Q: What does DFT-PBE give for monoclinic Cr1 Na1 Se2 (space group C2/m, no. 12) (3 GPa) (remark: not the ground state)?
A: The magnetization M is 0.00 μ_B/atom.
Experiment gives Cr1 Na1 Se2 (R-3m) at ambient pressure a saturation moment per atom of 0.75 μB (single crystal, in a saturating field, 2 K, SQUID magnetometry).

Q: What does DFT-PBE give for tetragonal Ba1 O2 Ru1 S1 (space group P4/mmm, no. 123) (remark: doubtful)?
A: The magnetization M is 0.42 μ_B/atom.

Task: estimate the DFT-r2SCAN result for orthorhombic Ag1 Cu3 F12 Ni2 (space group Cmmm, no. 65).
Answer: magnetization M 0.16 μ_B/atom

Q: What does DFT-PBE give for rhombohedral Al1 Fe1 La2 O6 (space group R-3, no. 148) (remark: doubtful)?
A: The magnetization M is 0.25 μ_B/atom.

Q: What does DFT-PBE give for tetragonal Fe4 Ni3 Pt1 (space group P4/mmm, no. 123)?
A: The magnetization M is 1.60 μ_B/atom.

Task: estimate the DFT (LDA) result for rhombohedral Fe1 Ni1 O6 Si2 (space group R-3, no. 148) (remark: doubtful).
Answer: magnetization M 0.24 μ_B/atom

Q: What does DFT-PBE give for trigonal Co1 Ir2 Ru3 (space group P-3m1, no. 164) (under uniaxial strain of +0.75% in the [0001] direction)?
A: The magnetization M is 0.22 μ_B/atom.

Task: estimate the rev-vdW-DF2+U result for Mg2FeClBr5 (space group P3m1).
Answer: magnetization M 0.44 μ_B/atom

Q: What does DFT-PBEsol give for tetragonal Be1 Cu1 O2 (space group I-42d, no. 122)?
A: The magnetization M is 0.25 μ_B/atom.

Q: What does DFT-PBEsol give for orthorhombic C4 Dy1 La1 Ni2 (space group Amm2, no. 38)?
A: The magnetization M is 0.59 μ_B/atom.

Q: What does WC give for tetragonal Fe9 Ni2 Pt1 (space group P4/mmm, no. 123) (5 GPa)?
A: The magnetization M is 1.92 μ_B/atom.

Task: estimate the DFT-r2SCAN result for orthorhombic Cs1 O6 V1 W1 (space group Imma, no. 74).
Answer: magnetization M 0.00 μ_B/atom

Task: estimate the DFT (LDA) result for L12 Ni3Fe.
Answer: magnetization M 1.16 μ_B/atom
Measurements on Ni3Fe (Pm-3m) find a saturation moment per atom of 1.183 μB (magnetic induction).

Task: estimate the DFT (LDA) result for hexagonal Fe1 Nb1 Se4 (space group P-6m2, no. 187) (under uniaxial strain of +0.75% in the [11-20] direction).
Answer: magnetization M 0.24 μ_B/atom

Q: What does DFT-PBE give for Co2Ni2Al3 (space group R-3m) (+1.2% biaxial strain in the (0001) plane)?
A: The magnetization M is 0.38 μ_B/atom.

Q: What does DFT-r2SCAN give for cubic Rb2MnF6 (biaxially strained by +0.8% in the (111) plane)?
A: The magnetization M is 0.33 μ_B/atom.

Q: What does DFT-PBE give for rhombohedral Cd1 Co3 Mg2 O6 (space group R3, no. 146) (remark: not the ground state)?
A: The magnetization M is 0.75 μ_B/atom.

Q: What does BLYP give for eta carbide (Fe2C)?
A: The magnetization M is 1.00 μ_B/atom.
Measurements on Fe2C (ε) find a saturation moment per atom of 1.15 μB.

Task: estimate the DFT-PBE result for cubic Al1 Mn1 Ru1 Ta1 (space group F-43m, no. 216) (biaxially strained by -1% in the (001) plane).
Answer: magnetization M 0.24 μ_B/atom

Task: estimate the DFT-PBE result for orthorhombic Fe2 Ni3 Pt3 (space group Cmmm, no. 65) (5 GPa).
Answer: magnetization M 1.19 μ_B/atom

Q: What does PBE+U give for trigonal Ag14 Mn2 O9 (space group P3, no. 143)?
A: The magnetization M is 0.00 μ_B/atom.

Q: What does DFT-PBE give for tetragonal Cr1 Mo1 O6 (space group P4/mmm, no. 123) (same cell size and shape as WMoO6)?
A: The magnetization M is 0.03 μ_B/atom.

Q: What does DFT-PBE give for rhombohedral Ag1 Co1 Mn2 Sb2 (space group R3m, no. 160) (-3% strain along [11-20], no Poisson relaxation)?
A: The magnetization M is 1.34 μ_B/atom.

Task: estimate the optB86b-vdW result for a freestanding sheet of Nb1 S4 V1 (+2% in-plane biaxial strain).
Answer: magnetization M 0.22 μ_B/atom

Q: What does TPSS give for tetragonal Co1 Fe6 Mn1 (space group P4/mmm, no. 123) (biaxially strained by -1.5% in the (001) plane)?
A: The magnetization M is 2.01 μ_B/atom.

Task: estimate the LAK result for tetragonal O4 Ta1 V1 (space group I-4m2, no. 119) (biaxially strained by -2% in the (110) plane).
Answer: magnetization M 0.33 μ_B/atom

Task: estimate the PBEsol+U result for Li2FeP2S6 (space group P312) (+1.5% biaxial strain in the (0001) plane, other dimensions held).
Answer: magnetization M 0.36 μ_B/atom

Task: estimate the DFT-PBEsol result for tetragonal Ag1 Au1 Co2 In8 (space group P422, no. 89).
Answer: magnetization M 0.02 μ_B/atom

Q: What does DFT-r2SCAN give for cubic Mn1 Te1 (space group Fm-3m, no. 225) (biaxially strained by +0.5% in the (111) plane) (remark: not the ground state)?
A: The magnetization M is 2.39 μ_B/atom.

Q: What does PBE+U give for Cu2GaVSe4 (space group I-4)?
A: The magnetization M is 0.25 μ_B/atom.

Q: What does PBE+U give for CdMnZnS3 (space group Imm2) (-0.75% biaxial strain in the (001) plane)?
A: The magnetization M is 0.00 μ_B/atom.

Q: What does DFT-PBE give for orthorhombic Fe1 Si1 Ta1 (space group Pnma, no. 62)?
A: The magnetization M is 0.00 μ_B/atom.